First-principles data

compound & space group & measured & theory & remark & result \\
\hline
HgWI6 & P-1 & - & r2SCAN+rVV10 & the magnetic order is undecided & largest local moment 0.71 Bohr magnetons; magnetisation μ$_{0M}$ 0.00 T; magnetic energy difference ΔE = E$_{other}$ − E$_{FM}$ (lowest-energy other order) -1 meV per magnetic atom \\
Ti2SiS5 & P-1 & - & r2SCAN+rVV10 & - & largest local moment 0.73 Bohr magnetons; magnetisation μ$_{0M}$ 0.00 T; magnetic energy difference ΔE = E$_{other}$ − E$_{FM}$ (lowest-energy other order) -20 meV per magnetic atom \\
Co2AlGe & P-6m2 & - & r²SCAN & - & largest local moment 1.09 Bohr magnetons; magnetisation μ$_{0M}$ 0.00 T; Fermi-level spin polarization magnitude 0.00 %; magnetic energy difference ΔE = E$_{other}$ − E$_{FM}$ (lowest-energy other order) -60 meV per magnetic atom \\
L12 TaCo3 & Pm-3m & - & r²SCAN & - & largest local moment 0.84 Bohr magnetons; magnetisation μ$_{0M}$ 0.45 T; Fermi-level spin polarization magnitude 92 %; magnetic energy difference ΔE = E$_{other}$ − E$_{FM}$ (lowest-energy other order) 25 meV per magnetic atom \\
monoclinic NiTiMoO$_6$ & #14 & - & r2SCAN+U & the magnetic order is undecided & largest local moment 1.68 Bohr magnetons; magnetisation μ$_{0M}$ 0.24 T; magnetic energy difference ΔE = E$_{other}$ − E$_{FM}$ (lowest-energy other order) -1 meV per magnetic atom \\
hexagonal Ca$_2$HfCrC$_2$N$_2$ & #194 & - & r²SCAN & - & largest local moment 1.29 Bohr magnetons; magnetisation μ$_{0M}$ 0.00 T; Fermi-level spin polarization magnitude 0.00 %; magnetic energy difference ΔE = E$_{other}$ − E$_{FM}$ (lowest-energy other order) -120 meV per magnetic atom \\
cubic Co$_3$Tl$_4$In$_3$ & #229 & - & r²SCAN & - & largest local moment 1.53 Bohr magnetons; magnetisation μ$_{0M}$ 0.00 T; Fermi-level spin polarization magnitude 0.00 %; magnetic energy difference ΔE = E$_{other}$ − E$_{FM}$ (lowest-energy other order) -42.1 meV per magnetic atom \\
tetragonal ZnMnSn$_2$N$_4$ & #82 & - & r2SCAN+rVV10 & - & largest local moment 3.88 Bohr magnetons; magnetisation μ$_{0M}$ 0.00 T; magnetic energy difference ΔE = E$_{other}$ − E$_{FM}$ (lowest-energy other order) -17 meV per magnetic atom \\
tetragonal SrLaFe$_4$Si$_4$ & #123 & - & r²SCAN & - & largest local moment 2.40 Bohr magnetons; magnetisation μ$_{0M}$ 0.00 T; Fermi-level spin polarization magnitude 0.00 %; magnetic energy difference ΔE = E$_{other}$ − E$_{FM}$ (lowest-energy other order) -20 meV per magnetic atom \\
monoclinic ScGa$_2$CrSe$_6$ & #14 & - & r2SCAN+rVV10 & - & largest local moment 2.92 Bohr magnetons; magnetisation μ$_{0M}$ 0.00 T; magnetic energy difference ΔE = E$_{other}$ − E$_{FM}$ (lowest-energy other order) -6 meV per magnetic atom \\
orthorhombic KBaNbMoO$_6$ & #70 & - & r²SCAN & - & largest local moment 0.76 Bohr magnetons; magnetisation μ$_{0M}$ 0.00 T; Fermi-level spin polarization magnitude 0.00 %; magnetic energy difference ΔE = E$_{other}$ − E$_{FM}$ (lowest-energy other order) -44.2 meV per magnetic atom \\
cubic SrFe$_6$WO$_{13}$ & #202 & - & r2SCAN+U & - & largest local moment 3.85 Bohr magnetons; magnetisation μ$_{0M}$ 0.00 T; magnetic energy difference ΔE = E$_{other}$ − E$_{FM}$ (lowest-energy other order) -147.5 meV per magnetic atom \\
hexagonal Ti$_2$Zn$_3$Sn & #194 & - & r²SCAN & - & largest local moment 0.92 Bohr magnetons; magnetisation μ$_{0M}$ 0.00 T; Fermi-level spin polarization magnitude 0.00 %; magnetic energy difference ΔE = E$_{other}$ − E$_{FM}$ (lowest-energy other order) -14 meV per magnetic atom \\
rhombohedral Ni$_2$Pd$_3$ & #166 & - & r²SCAN & - & largest local moment 1.11 Bohr magnetons; magnetisation μ$_{0M}$ 0.00 T; Fermi-level spin polarization magnitude 0.00 %; magnetic energy difference ΔE = E$_{other}$ − E$_{FM}$ (lowest-energy other order) -7 meV per magnetic atom \\
Y2TaPdS6 & P21/c & - & r2SCAN+rVV10 & the magnetic order is undecided & largest local moment 0.13 Bohr magnetons; magnetisation μ$_{0M}$ 0.00 T; Fermi-level spin polarization magnitude 0.00 %; magnetic energy difference ΔE = E$_{other}$ − E$_{FM}$ (lowest-energy other order) 0.0 meV per magnetic atom \\
tetragonal BeV$_4$O$_9$ & #85 & - & r2SCANh & - & largest local moment 0.69 Bohr magnetons; magnetisation μ$_{0M}$ 0.00 T; magnetic energy difference ΔE = E$_{other}$ − E$_{FM}$ (lowest-energy other order) -37 meV per magnetic atom \\
Ta2VO7 & Pnna & - & r2SCAN+U+rVV10 & the magnetic order is undecided & largest local moment 0.80 Bohr magnetons; magnetisation μ$_{0M}$ 0.10 T; magnetic energy difference ΔE = E$_{other}$ − E$_{FM}$ (lowest-energy other order) 0.0 meV per magnetic atom \\
tetragonal NbCrMnAl$_5$ & #107 & - & r²SCAN & - & largest local moment 2.77 Bohr magnetons; magnetisation μ$_{0M}$ 0.00 T; Fermi-level spin polarization magnitude 0.00 %; magnetic energy difference ΔE = E$_{other}$ − E$_{FM}$ (lowest-energy other order) -13 meV per magnetic atom \\
CaCuO2 & P4/mmm & ordered moment 0.51 μB (for Cu) & r2SCAN+U & - & largest local moment 0.55 Bohr magnetons; magnetisation μ$_{0M}$ 0.00 T \\
trigonal TiV$_2$N$_3$ & #164 & - & r²SCAN & - & largest local moment 1.27 Bohr magnetons; magnetisation μ$_{0M}$ 0.00 T; Fermi-level spin polarization magnitude 0.00 %; magnetic energy difference ΔE = E$_{other}$ − E$_{FM}$ (lowest-energy other order) -160 meV per magnetic atom \\
AgInO(AsO4) & P-1 & - & r²SCAN & - & largest local moment 0.52 Bohr magnetons; magnetic energy difference ΔE = E$_{other}$ − E$_{FM}$ (lowest-energy other order) -23 meV per magnetic atom \\
Tb2Er2Fe2NiCuC4 & P-4m2 & - & r²SCAN & 4f moments left out & largest local moment 1.84 Bohr magnetons; magnetisation μ$_{0M}$ 0.00 T; Fermi-level spin polarization magnitude 0.00 %; magnetic energy difference ΔE = E$_{other}$ − E$_{FM}$ (lowest-energy other order) -19 meV per magnetic atom \\
LaYNiS5 & C2/m & - & r2SCAN+rVV10 & - & largest local moment 1.31 Bohr magnetons; magnetisation μ$_{0M}$ 0.00 T; magnetic energy difference ΔE = E$_{other}$ − E$_{FM}$ (lowest-energy other order) -69 meV per magnetic atom \\
monoclinic CaFeVO$_4$ & #14 & - & r2SCAN+U & - & largest local moment 3.97 Bohr magnetons; magnetisation μ$_{0M}$ 0.00 T; magnetic energy difference ΔE = E$_{other}$ − E$_{FM}$ (lowest-energy other order) -59.8 meV per magnetic atom \\
CoGaTaS5 & P21/m & - & r2SCAN+rVV10 & - & largest local moment 1.77 Bohr magnetons; magnetisation μ$_{0M}$ 0.00 T; Fermi-level spin polarization magnitude 0.00 %; magnetic energy difference ΔE = E$_{other}$ − E$_{FM}$ (lowest-energy other order) -11 meV per magnetic atom \\
triclinic CaMn$_8$Fe$_{15}$O$_{32}$ & #2 & - & r2SCAN+U & - & largest local moment 4.17 Bohr magnetons; magnetisation μ$_{0M}$ 0.82 T; Fermi-level spin polarization magnitude 100 %; magnetic energy difference ΔE = E$_{other}$ − E$_{FM}$ (lowest-energy other order) -207 meV per magnetic atom \\
monoclinic MnHf$_2$TaN$_5$ & #8 & - & r²SCAN & - & largest local moment 3.89 Bohr magnetons; magnetisation μ$_{0M}$ 0.00 T; magnetic energy difference ΔE = E$_{other}$ − E$_{FM}$ (lowest-energy other order) -77.7 meV per magnetic atom \\
FeSiO3 & Pbca & - & r2SCAN+U & - & largest local moment 3.48 Bohr magnetons; magnetisation μ$_{0M}$ 0.00 T; magnetic energy difference ΔE = E$_{other}$ − E$_{FM}$ (lowest-energy other order) -2 meV per magnetic atom \\
trigonal Ag$_7$Mg$_7$Fe$_3$AlO$_3$F$_{27}$ & #143 & - & r²SCAN & - & largest local moment 3.69 Bohr magnetons; magnetisation μ$_{0M}$ 0.00 T; magnetic energy difference ΔE = E$_{other}$ − E$_{FM}$ (lowest-energy other order) -314 meV per magnetic atom \\
tetragonal Mn$_2$RhSn & - & ordered moment 3.59 μB (inverse tetragonal Heusler, for Mn, 1.8 K, powder neutron diffraction), saturation moment per atom 0.4925 μB (inverse tetragonal Heusler, 1.8 K, SQUID magnetometry) & r²SCAN & - & largest local moment 3.88 Bohr magnetons; magnetisation μ$_{0M}$ 0.00 T; Fermi-level spin polarization magnitude 0.00 %; magnetic energy difference ΔE = E$_{other}$ − E$_{FM}$ (lowest-energy other order) -136 meV per magnetic atom \\
orthorhombic Li$_2$Mn$_3$Ga$_2$Te$_8$ & #22 & - & r²SCAN & - & largest local moment 4.31 Bohr magnetons; magnetisation μ$_{0M}$ 0.00 T; magnetic energy difference ΔE = E$_{other}$ − E$_{FM}$ (lowest-energy other order) -11.8 meV per magnetic atom \\
Mn3GeC & Pm-3m & - & r²SCAN & - & largest local moment 3.00 Bohr magnetons; magnetisation μ$_{0M}$ 0.00 T; Fermi-level spin polarization magnitude 0.00 %; magnetic energy difference ΔE = E$_{other}$ − E$_{FM}$ (lowest-energy other order) -57 meV per magnetic atom \\